SnSSe [#109], +1.5% uniaxial strain along [110], other dimensions held; HSE06; computed bandgap energy 1.4 eV; vs experiment: SnSSe (alloy, P-3m1): band gap 1.59 eV (nanostructure, diffuse reflectance)
Tl3ClBr2 [#71]; DD-RSH-CAM; computed Eg^dir 3.559 eV
PbSi5 [#12], +2.4% biaxial strain in the (001) plane; rSCAN; computed bandgap energy 0.3 eV
Hf3ZrN4 [Pmm2]; LDA; electronic density of states near the Fermi level (within about 0.2 eV) 0.269 states/eV per atom
Sc3InN4 [Cmmm]; DSH; computed Eg^dir 2.046 eV
TiGeO4 [I-4m2]; MACE-MPA-0 (machine-learned potential); average volume per atom 11 Å^3/atom
CoRuCaAs2 [#119]; MACE-MPA-0 (machine-learned potential) (remark: doubtful: it relaxed to a cell whose proportions differ from the given one's by over 8%); elastic constant C44 16.65 GPa; ν (Hill average) 0.307; vL (polycrystal) 3.987 km s⁻¹; transverse sound velocity vt of the polycrystalline aggregate 2.102 km s⁻¹; Debye temperature ΘD from the average sound velocity 268.6 K
At2I [C2]; optB86b-vdW (remark: doubtful); reciprocal of the direction-averaged inverse hole effective mass 1.870 m_0
Ga2PdV [#123], on the lattice of VNiGa2; PBEsol; basal-plane ρλ 12.85 10⁻¹⁶ Ω m²; (ρλ)_c 8.843 10⁻¹⁶ Ω m²
Sn2CdIBr5 [#8]; HSE06 (remark: doubtful); average electron effective mass 0.47 m_0
Y2B [#166], on the lattice of Y2C; rev-vdW-DF2 (remark: without LO-TO splitting); maximum zone-center phonon frequency (no LO-TO splitting) 440 cm^-1
HfTiWSn [P4mm]; PET-OMat-S (machine-learned potential); average volume per atom 19 Å^3/atom
W2NbB6 [#166]; r²SCAN; density 10.86 g/cm^3; mean distance to the closest neighbouring atom 1.948 Å; lattice parameter a 5.301 Å; lattice parameter c 9.902 Å; Nb–neighbour distance averaged over the 12 closest atoms 2.428 Å; W–neighbour distance averaged over the 12 closest atoms 2.416 Å
Ag2CaAs2 [#164]; HSE12; electronic density of states near the Fermi level (within about 0.2 eV) 0.384 states/eV per atom
Al5Co2 [#12]; LDA; average volume per atom 13 Å^3/atom; vs experiment: Al5Co2 (P63/mmc): volume 13.67 Å³/atom (diffraction)
Al2Pt3Sr [#191]; SCAN; average volume per atom 18 Å^3/atom; vs experiment: volume 18.02 Å³/atom (293 K, diffraction)
C2ClNO [#2], at 6 GPa; DD-RSH-CAM; computed Eg^dir 6.029 eV
CdMgSe2 [#115]; PBEsol; transverse sound velocity vt of the polycrystalline aggregate 1.830 km s⁻¹; Debye temperature ΘD from the average sound velocity 204.2 K
Zn4BeMgS6 [#156]; PBEsol; reciprocal of the direction-averaged inverse hole effective mass 0.507 m_0; GH 31.84 GPa; Hill-averaged Young's modulus 83.87 GPa; elastic constant C11 125.2 GPa; elastic constant C12 53.69 GPa
CrSrF6 [#149]; PBEsol; GH 11.70 GPa; Hill-averaged Young's modulus 31.56 GPa; elastic constant C11 40.39 GPa; elastic constant C12 24.97 GPa; elastic constant C13 32.39 GPa; elastic constant C33 72.45 GPa
cubic perovskite YbCsCl3 [#221], +1.6% uniaxial strain along [110]; SG4; static dielectric constant κ 10
Hg3ZnS3Se [#160]; PET-OMAD-S (machine-learned potential) (remark: without LO-TO splitting); maximum zone-center phonon frequency (no LO-TO splitting) 307 cm^-1
LiO [C2/m], -3.6% uniaxial strain along [010], other dimensions held; LDA; E(ε) − E(0) 5.343 meV/atom; uniaxial stress (tension positive) -5.258 GPa
TiSrBaTe2Se2 [#4]; HSE06; density 4.701 g/cm^3; mean distance to the closest neighbouring atom 2.683 Å; lattice parameter a 7.463 Å; lattice constant b 7.453 Å; lattice parameter c 9.272 Å; ∠(a, c) of the conventional cell 110.0 degrees